| Formula | Space group | Case | Functional | Remark | Maximum zone-center phonon frequency (no LO-TO splitting) [cm^-1] | experiment |
|---|---|---|---|---|---|---|
| cubic perovskite strontium hafnium oxide | - | under 4 GPa | PET-MAD-S 1.6 (machine-learned potential) | without LO-TO splitting | 620 | - |
| LaSbAl2O6 | R32 | - | SevenNet-0+D3(BJ) (machine-learned potential) | without LO-TO splitting | 743 | - |
| AuCu3-type YIn₃ | Pm3̄m, #221 | - | CHGNet 0.3.0 (machine-learned potential) | without LO-TO splitting | 70 | - |
| molybdenum(IV) selenide | - | 2D sheet, in-plane εxx = εyy = +1.5% | PBEsol | without LO-TO splitting | 352 | - |
| In₂BAsSb₂ | P3m1, #156 | - | PBE | without LO-TO splitting | 569 | - |
| CaAl2TiO6 | R32 | - | rigid-ion Morse (force field) | without LO-TO splitting | 879 | - |
| Al2AsSb | R3m | +2.4% biaxial strain in the (10-10) plane | PBEsol | without LO-TO splitting | 338 | - |
| zircon-type scandium(III) phosphate | - | under uniaxial strain of -1.5% in the [110] direction | PBEsol | without LO-TO splitting | 1057 | - |
| β-trisilicon tetranitride | - | - | PET-OMat-S (machine-learned potential) | without LO-TO splitting | 1028 | highest zone-centre phonon 1047 cm⁻¹ (Raman) |
| CdCoO₂ | P4̄m2, #115 | - | PBE | not the ground state; without LO-TO splitting | 433 | - |
| wurtzite gallium monoarsenide | - | under 2 GPa | r2SCAN | without LO-TO splitting | 280 | GaAs (P63mc): highest zone-centre phonon 267 cm⁻¹ (nanostructure, Raman scattering at room temperature) |
| Mg3ZnO4 | R-3m | -0.5% uniaxial strain along [11-20] | rigid-ion Morse (force field) | without LO-TO splitting | 719 | - |
| GaAlNSb | R3m, #160 | - | PBE | without LO-TO splitting | 655 | - |
| Al₅BP₆ | Cm, #8 | - | GFN1-xTB (tight binding) | without LO-TO splitting | 478 | - |
| Sn2GePb2 | Imm2 | - | LDA | without LO-TO splitting | 202 | - |
| Ga₇AlP₆Sb₂ | Pm, #6 | - | MACE-MPA-0 (machine-learned potential) | without LO-TO splitting | 421 | - |
| silicon(IV) oxide | P3₁21, #152 | +1.2% isotropic strain within the (0001) plane | r2SCAN | without LO-TO splitting | 1165 | unstrained SiO2 (P3221): highest zone-centre phonon 1157 cm⁻¹ (1.5 K, infrared reflectivity fit) |
| WCrO6 | Pm | - | PBE+D3(BJ) | without LO-TO splitting | 1031 | - |
| Li₂NbBiO₆ | R3̄, #148 | -1% isotropic strain within the (112̄0) plane | PBEsol | without LO-TO splitting | 763 | - |
| pyrite-type titanium(IV) oxide | Pa3̄, #205 | - | PET-OMat-S (machine-learned potential) | without LO-TO splitting | 656 | TiO2 (P42/mnm): highest zone-centre phonon 828 cm⁻¹ (300 K, polarised Raman) |
| MoAg | Cmmm, #65 | +2.25% shear, axes [010] and [100] | PET-MAD-S 1.6 (machine-learned potential) | without LO-TO splitting | 183 | - |
| ordered Ga₀.₇₅Al₀.₂₅Sb | P3m1, #156 | - | LDA | without LO-TO splitting | 329 | - |
| ordered Cd₀.₅Hg₀.₅Te | P4̄m2, #115 | under uniaxial strain of +1% in the [100] direction | Stillinger-Weber (force field) | without LO-TO splitting | 193 | - |
| Zr₄ZnAlC₂ | P6̄m2, #187 | - | PET-OMat-S (machine-learned potential) | without LO-TO splitting | 557 | - |